DFT results

Calculations on the scandium indium nitride Sc3InN4 (space group No. 12) (+0.8% biaxial strain in the (100) plane) with DFT-PBE yield a V/N of 12 Å³ per atom.
With HSE06@PBE, we obtain for a nanosheet of gallium monoselenide a calculated lowest direct bandgap of 2.680 eV.
Experimentally, unstrained AlP (zincblende, F-43m) has a smallest direct gap of 3.62 eV (300 K, excitonic gap, photoluminescence). Calculations on wurtzite aluminum monophosphide (on the lattice of GaP) with DFT-PBE yield a calculated lowest direct bandgap of 2.386 eV.
Calculations on the Ti-Ta-W-Co compound TiTa2WCo8 (space group No. 156) with revTPSS (remark: doubtful) yield a V/N of 12 Å³ per atom.
Calculations on quartz (silicon(IV) oxide) (space group No. 154) (+2% uniaxial strain along [11-20], other dimensions held) with Vashishta (force field) yield a strain-induced change in total energy of 1.046 meV atom⁻¹ and a uniaxial stress (+ tensile, − compressive) of 1.294 GPa.
Calculations on the Co-Rh compound CoRh2 (space group No. 225) with DFT-PBEsol yield a magnetization M of 1.0 Bohr magnetons per atom.
With DFT-PBEsol, we obtain for TiSi2C2Sn (space group No. 156) a D(E) averaged from about 0.2 eV below to about 0.2 eV above EF of 0.429 states/eV per atom and a maximum spin magnetic moment on a single atom of 0.186 μB.
With DFT-PBE, we obtain for the Fe-Pd compound Fe7Pd (space group No. 65) (+1% uniaxial strain along [100]) a D(E) averaged from about 0.2 eV below to about 0.2 eV above EF of 0.935 states/eV per atom, a spin polarisation of the electronic states near the Fermi level of 2.31 %, a maximum spin magnetic moment on a single atom of 2.690 μB, a strain-induced change in total energy of 0.372 meV atom⁻¹ and a uniaxial stress (+ tensile, − compressive) of 0.768 GPa.
With PBE+D3(BJ), we obtain for CdPbO2 (space group P21/m) (on the lattice of CdSnO2) a calculated energy gap of 0.9 eV.
With MACE-MPA-0 (machine-learned potential), we obtain for the gallium aluminum antimonide GaAlSb2 (space group No. 156) an arithmetic mean of the Voigt and Reuss shear moduli of 25.70 GPa, a VRH-averaged elastic modulus E of 66.03 GPa, a C11 of 87.13 GPa, a C12 of 38.02 GPa, a C13 of 27.47 GPa and a C33 of 99.04 GPa.
With DFT (LDA), we obtain for the barium strontium tin oxide BaSr2Sn3O6 (space group No. 5) (-3.6% biaxial strain in the (001) plane) a V/N of 16 Å³ per atom.
Calculations on Cu7GeSi (space group No. 156) with r2SCAN+rVV10 yield a D(E) averaged from about 0.2 eV below to about 0.2 eV above EF of 0.241 states/eV per atom.
With DFT-PBEsol, we obtain for the lanthanum yttrium tantalum oxide LaYTa2O8 (space group No. 3) (-2% biaxial strain in the (010) plane) a maximum first-shell Ta–neighbour separation r_max of 2.190 angstrom and a lattice strain Δd/d0 of the (010) planes of 2.121 %.
Calculations on cubic SrF2 (space group Fm-3m) (at 4 GPa) with GW (G0W0@PBE) yield a calculated energy gap of 10.2 eV.
When Si0.5Ge0.5 (alloy, amorphous) is measured, the optical gap is 1.45 eV (film, hydrogenated a-Si,Ge:H, about 50 at.% Ge, glow discharge, Tauc plot). Calculations on SiGe (space group I-4m2) (-2.4% biaxial strain in the (001) plane) with GW (G0W0@PBE) yield a calculated energy gap of 0.7 eV.
In experiments on unstrained RbBr (Fm-3m), the volume is 40.65 Å³/atom (diffraction). Calculations on rubidium bromide (space group No. 221) (-2% biaxial strain in the (001) plane) with optB88-vdW yield a V/N of 34 Å³ per atom.
Experiment gives AlSb (zincblende, F-43m) an electron mass of 0.29 m_e (conductivity). With PBE+D3, we obtain for wurtzite AlSb (space group P63mc) a CBM effective mass of 0.15 m₀.
Calculations on the molybdenum chromium oxide MoCrO6 (space group No. 38) (+3.6% biaxial strain in the (001) plane) with DFT-PBEsol yield a maximum first-shell Cr–neighbour separation r_max of 1.802 angstrom and a lattice strain Δd/d0 of the (001) planes of -3.635 %.
Calculations on FeCoNi2B4 (space group Pm) with SevenNet-l3i5 (machine-learned potential) yield a V/N of 8 Å³ per atom.
With SCAN, we obtain for the strontium lead tin oxide SrPbSn2O6 (space group No. 121) (remark: doubtful: it includes the strain energy of another functional's geometry) an E_f of -2.0 eV atom⁻¹.
Calculations on the scandium aluminum nitride Sc3Al2N5 (space group No. 139) with DFT-r2SCAN yield a calculated lowest direct bandgap of 0.463 eV.
Calculations on Sr2NaCBr (space group No. 99) with PET-MAD-S 1.6 (machine-learned potential) yield a softest optical mode frequency at q = 0 (negative if unstable) of 46.33 cm^-1.
With HSE06@PBE, we obtain for GeBi3SbTe7 (space group No. 156) (remark: doubtful: the step to a band edge, which was taken from another method's bands, may not hold here) a calculated lowest direct bandgap of 0.595 eV.
Calculations on the Ba-Ca-Mn-Bi compound BaCaMn2Bi4 (space group No. 99) (+2% biaxial strain in the (100) plane) with DFT-r2SCAN (remark: not the ground state) yield a spin polarisation of the electronic states near the Fermi level of -20.97 % and a maximum spin magnetic moment on a single atom of 4.127 μB.
Calculations on the W-Ru-Co compound WRu2Co (space group No. 123) with DFT-PBEsol (remark: without LO-TO splitting) yield a highest Γ-point phonon frequency of 216 cm^-1.
Calculations on In4TeSe2S (space group No. 156) with PET-MAD-S 1.6+D3(BJ) (machine-learned potential) yield a C44 of 10.70 GPa.
With DFT-PBEsol, we obtain for cubic perovskite CsCdF3 (space group Pm-3m) (remark: without LO-TO splitting) a highest Γ-point phonon frequency of 375 cm^-1.
Calculations on AsMn2SbO6 (space group No. 160) (+3% biaxial strain in the (0001) plane) with DFT-PBEsol yield a D(E) averaged from about 0.2 eV below to about 0.2 eV above EF of 0.160 states/eV per atom, a spin polarisation of the electronic states near the Fermi level of 100 % and a maximum spin magnetic moment on a single atom of 3.735 μB.
Calculations on Mn6O (space group P-31m) with CHGNet 0.3.0 (machine-learned potential) (remark: doubtful: it relaxed to a cell whose proportions differ from the given one's by over 8%) yield an arithmetic mean of the Voigt and Reuss shear moduli of 55.34 GPa, a VRH-averaged elastic modulus E of 152.7 GPa, a C11 of 319.1 GPa, a C12 of 196.7 GPa, a C13 of 147.9 GPa and a C33 of 292.9 GPa.
Calculations on the rhenium molybdenum oxide ReMoO6 (space group No. 123) with r2SCAN+rVV10 (remark: doubtful: the cells may differ in a second way, such as a distortion that only some of them made, so their differences needn't come from the stated change) yield a V/N of 13 Å³ per atom.
With r2SCAN+rVV10, we obtain for the hafnium zirconium selenide HfZr3Se8 (space group No. 115) a harmonic mean of the directional hole effective masses of 0.309 m₀.
Calculations on B2 RhAl (space group Pm-3m) with DFT-PBEsol yield a D(E) averaged from about 0.2 eV below to about 0.2 eV above EF of 0.260 states/eV per atom, a Fermi velocity averaged over the Fermi surface of 5.225 10⁵ m/s, an arithmetic mean of the Voigt and Reuss shear moduli of 99.24 GPa, a VRH-averaged elastic modulus E of 257.5 GPa, a C11 of 312.6 GPa and a C12 of 161.6 GPa.